First-principles data

Measurements on AgAsSe2 (R-3m) find a = 3.915, c = 20.376 Å (diffraction). DFT-r2SCAN predicts that AgAsSe2 (R-3m, no. 166) has an a-axis lattice constant of 3.893 angstrom, a c of 19.59 angstrom, a density of 6.601 g/cm^3, an average nearest-neighbor distance of 2.753 angstrom, a minimum first-shell coordination distance d_min of As of 2.728 angstrom and a maximum first-shell bond length around arsenic of 2.728 angstrom.